First-principles data

compound & space group & method & volume per atom [Å3/atom] & measured \\
\hline
TiWO₅ & #31 & DFT (PBEsol) & 13.1 & - \\
A15 Zr₃Au & - & DFT-LDA & 19.8 & volume = 20.64 Å³/atom (diffraction) \\